Calculated properties

According to r2SCAN+rVV10, WSSe (space group P-3m1, trigonal) (-1.2% (0001) biaxial strain) has a theoretical lowest direct bandgap of 2.013 eV. Measurements on WSSe (alloy, P63/mmc) find an optical gap of 1.77 eV (1 layer, micro-photoluminescence peak).
According to r2SCAN0, Al2InSb3 (space group P1, triclinic) has a theoretical lowest direct bandgap of 2.464 eV.
According to PBE+D4, carbon (space group Fd-3m, cubic) (+3.6% shear, axes [110] and [001]) has a theoretical lowest direct bandgap of 5.024 eV. When unstrained C (diamond, Fd-3m) is measured, the smallest direct gap is 7.2 eV (298 K).
According to HSE06 hybrid DFT, TiSn2PtSe8 (space group C2/m) (on the lattice of ZrSn2PtSe8) has a theoretical lowest direct bandgap of 0.733 eV.
At the HSEsol level, Al3P2As (space group P3m1, trigonal) shows a theoretical lowest direct bandgap of 3.201 eV.
At the r2SCAN0 level, CaSr2F6 (space group Immm, orthorhombic) (+1.2% (001) biaxial strain) shows a theoretical lowest direct bandgap of 10.31 eV.
According to HSE06@PBE, α-gallium oxide (space group R-3c, rhombohedral) has a theoretical lowest direct bandgap of 4.731 eV. In experiments on it, the smallest direct gap is 5.3 eV (α (corundum)).
According to PBEsol0, SiO2 (space group P3121) (at 5 GPa) has a theoretical lowest direct bandgap of 8.628 eV. In the lab, SiO2 (P42/mnm) at ambient pressure shows an optical gap of 8.75 eV (single crystal, 290 K, optical absorption threshold).
At the GGA-PBE level, ZnSiS3 (space group R3c, rhombohedral) (+2% axial strain along [0001] at fixed cross-section) shows a theoretical lowest direct bandgap of 0.252 eV.
At the HSE06@PBE level, SrHgPBr (space group Pmm2) (-1% uniaxial strain along [010]) shows a theoretical lowest direct bandgap of 1.576 eV.
According to rSCAN, TaScBa2O6 (space group P4/mmm, tetragonal) (+1% uniaxial deformation along [100]) has a theoretical lowest direct bandgap of 1.607 eV. When unstrained TaScBa2O6 (Fm-3m) is measured, the band gap is 4.66 eV (powder, diffuse reflectance).
At the PBE0@PBE level, WSnO5 (space group Cm, monoclinic) shows a theoretical lowest direct bandgap of 4.824 eV.